With r²SCAN, we obtain for La2AgAu (Pmc2_1) an electrons per atom (filled shells, Au 5d) of 9.5 and a band centre from the Fermi level (filled shells, Au 5d) of -5.00 eV. With r²SCAN, we obtain for La2NiSi (Amm2) a nearest neighbours (Ni–Si) of 2.32 Å, a nearest neighbours (La–Ni) of 2.89 Å and a nearest neighbours (La–Si) of 3.00 Å. With r2SCAN+rVV10 shifted to the HSE06 gap, we obtain for K3GdAs2S8 (C2/c) an onset of direct absorption at 1 per μm of 3.16 eV, a theoretical onset above band gap of 0.41 eV, an onset of direct absorption at 10 per μm of 3.59 eV, a direct absorption at 589 nm of 0.00 per μm and an efficiency of an ideal solar cell 0.5 μm thick by direct absorption of 2.9 %. With r²SCAN, we obtain for Nb12PtAl3 (Pmmm) an absorption of a small sphere in water (400 to 700 nm) of 11 μm²/μm³ and an absorption of a small sphere in water (700 to 1350 nm) of 3.6 μm²/μm³. With r2SCAN+rVV10, we obtain for Fr2TlAgI6 (Fm-3m) a wavelength (dip in reflectance) of 410 nm and a reflectance (dip in reflectance) of 8 %. With r²SCAN, we obtain for Mg4Au2Ga3 (P-1) a width of hyperbolic range of 0.00 eV and a mean interband ε2 from 800 to 2500 nm of 59. Calculations on La9Ru4In5 (I4/mmm) with r²SCAN yield an electrons per atom (filled shells, La 5d) of 2.2, a band centre from the Fermi level (filled shells, La 5d) of -1.72 eV, an electrons per atom (filled shells, La 4f) of 0.2, a band centre from the Fermi level (filled shells, La 4f) of -1.39 eV, an electrons per atom (filled shells, Ru 4d) of 7.3 and a band centre from the Fermi level (filled shells, Ru 4d) of -1.87 eV. Calculations on Ni16GeP5 (P-1) with r²SCAN yield a resistivity times mean free path along worst axis of 38.2 ×10⁻¹⁶ Ω m². Measurements on LaRu2 (Fd-3m) find a Debye temperature of 158 K (roughly). With r²SCAN, we obtain for LaRu2 (P6_3/mmc) (remark: metallic, and in good metals electrons carry most of the heat) a bulk over shear modulus of 9.40, a longitudinal sound speed of 4.12 km/s, a transverse sound speed of 1.26 km/s, a mean sound speed of 1.43 km/s, a Debye temperature of 161 K and a minimum lattice thermal conductivity of 0.52 W/(m K). Calculations on Sc4RhPd2Zn (R-3m) with r²SCAN yield a nearest neighbours (Sc–Rh) of 2.78 Å, a nearest neighbours (Sc–Pd) of 2.80 Å and a nearest neighbours (Sc–Zn) of 2.87 Å. Calculations on Zr3Ag (Pm-3n) with r²SCAN yield a plasma frequency of 3.93 eV, a rms Fermi velocity of 3.11 ×10⁵ m/s and a resistivity times mean free path of 11.3 ×10⁻¹⁶ Ω m². Calculations on Cs2MoI2Cl4 (I4/mmm) with r2SCAN+U+rVV10 yield a largest spin moment within a sphere of 1.44 μB.